First-principles data

DFT-PBEsol run on triclinic ordered Si0.75Ge0.25SSe in P1, No. 1 finished: calculated band-gap energy = 1.7 eV
HSE06@PBE run on MgZnO2 in P3m1 finished: calculated band-gap energy = 3.5 eV; vs measured: Mg0.5Zn0.5O (alloy): band gap = 4.5 eV (film, metastable solid solution)
HSE06@PBE run on trigonal ordered In0.5Ga0.5N in P3m1, No. 156, (11-20)-oriented surface, 5.0 Å thick finished: calculated band-gap energy = 1.6 eV; vs measured: In0.5Ga0.5N (alloy, wurtzite, P63mc): band gap = 1.75 eV (film, 295 K, optical absorption)
DFT-PBEsol run on Zn5Se3Te2 in Imm2, (100) surface, 4.1 Å film finished: calculated band-gap energy = 2.4 eV